DFT-HSE06 gives V3Cr2W7 [Immm] a density of states within about 0.4 eV of the Fermi level of 0.401 states/eV per atom. DFT-r2SCAN predicts that CaVNiAs2 [I-4m2] (on the lattice of SrVNiAs2) (remark: without LO-TO splitting) has a highest zone-center phonon frequency of 304 cm⁻¹. DFT-HSE06 predicts that Ni3AgN [Pm-3m] (-1.5% biaxial strain in the (001) plane) has a volume of 11.1 Å³ per atom. BEEF-vdW gives LuTaSe4 [P2/c] a bulk modulus of 58 GPa. rVV10 predicts that Ge3Sb2SeTe5 [R3m] has a bulk modulus of 33 GPa. DFT (LDA) gives HfSn2GeO8 [C2/m] a mean electron effective mass of 0.28 electron masses. PET-OMat-S (machine-learned potential) gives Eu4Pt [P2/m] a volume of 39.6 Å³ per atom. DFT-PBEsol gives Zn3STe2 [Cmc21] a volume of 24.7 Å³ per atom. DFT-HSE06 predicts that YCoF6 [R-3] (on the lattice of InCoF6) has a net magnetic moment of 0.50 μB per atom. DFT-PBEsol gives TaMoCN [Pmn21] (on the lattice of TaNbCN) an electron-phonon coupling constant λ of 0.728 and an electrons' mean free path at 300 K of 2.972 nm. PET-OMat-S (machine-learned potential) predicts that NbPdPt [Imm2] (on the lattice of NbCoPd) (remark: doubtful) has a lowest optical phonon at the zone centre (negative if imaginary) of 169.1 cm⁻¹. HISS predicts that Ti2Ni [I4/mmm] (-1.2% biaxial strain in the (001) plane) (remark: without LO-TO splitting) has a highest zone-center phonon frequency of 334 cm⁻¹. DFT-PBEsol gives Mn3Ga [Fm-3m] (remark: not the ground state) a lowest optical phonon at the zone centre (negative if imaginary) of 197.3 cm⁻¹. MACE-MPA-0 (machine-learned potential) predicts that Heusler Co2MnGa [Fm-3m] (+0.8% uniaxial strain along [110]) has a lowest optical phonon at the zone centre (negative if imaginary) of 202.5 cm⁻¹. OFR2 gives Ba2ScTiO6 [Fm-3m] (on the lattice of Ba2ScSnO6) a density of states within about 0.2 eV of the Fermi level of 0.677 states/eV per atom. DFT-PBEsol predicts that C11b MoGe2 (+1.6% uniaxial strain along [001], other dimensions held) (remark: without LO-TO splitting) has a highest zone-center phonon frequency of 256 cm⁻¹. MACE-MPA-0 (machine-learned potential) gives half-Heusler CuMgSb [F-43m] a volume of 20.5 Å³ per atom. Experimentally, CuMgSb (F-43m) has a volume of 19.55 Å³/atom (diffraction). DFT-r2SCAN gives Zn3TeS2 [I212121] (+3% biaxial strain in the (001) plane) (remark: doubtful) a static dielectric constant of 17.3. rSCAN predicts that TaVN [P31m] has a density of states within about 0.2 eV of the Fermi level of 0.399 states/eV per atom. DFT-PBEsol gives TiZnNi6 [Cmmm] a volume of 11.1 Å³ per atom. DFT-PBEsol gives Cd3Mg3S2Se4 [P-3m1] a theoretical smallest direct gap of 0.758 eV. DFT-HSE06 predicts that Ag2Ga2STe3 [C2] (at 1.5 GPa) has a theoretical band gap of 1.47 eV. DFT (LDA) predicts that Pb2Cd2S3Te [Pm] has a lowest optical phonon at the zone centre (negative if imaginary) of 20.94 cm⁻¹. DFT-PBEsol gives WTi3N4 [Cmm2] an elastic Debye temperature of 775.1 K. DFT-PBEsol gives Sc2HfNbO [P4/mmm] a theoretical band gap of 0.00 eV. LC-ωPBE predicts that Lu2YAlO6 [R-3] (on the lattice of La2YAlO6) has a theoretical smallest direct gap of 10.71 eV. r2SCAN-L predicts that LaPdNiP2 [I-4m2] has a density of states within about 0.2 eV of the Fermi level of 0.370 states/eV per atom. AM05 gives Zr2Pt2GaSb [I-42d] (+2.4% uniaxial strain along [110], other dimensions held) a theoretical smallest direct gap of 0.946 eV. DFT (LDA) predicts that Mg2La2Ag3AuIn2 [C2] (remark: doubtful) has a density of states within about 0.2 eV of the Fermi level of 0.653 states/eV per atom. PET-MAD-S 1.6 (machine-learned potential) predicts that Pb4Cd2Se5Te [P-3m1] (+0.75% biaxial strain in the (0001) plane) has a volume of 28.4 Å³ per atom. DFT-r2SCAN predicts that Ru2Si [P-62m] has a lowest optical phonon at the zone centre (negative if imaginary) of 88.61 cm⁻¹. PET-OMat-S (machine-learned potential) gives LaFeF6 [Fm-3m] (-1.6% biaxial strain in the (110) plane) an energy relative to the unstrained cell of 3.773 meV/atom and a mean in-plane stress, positive in tension of -1.956 GPa.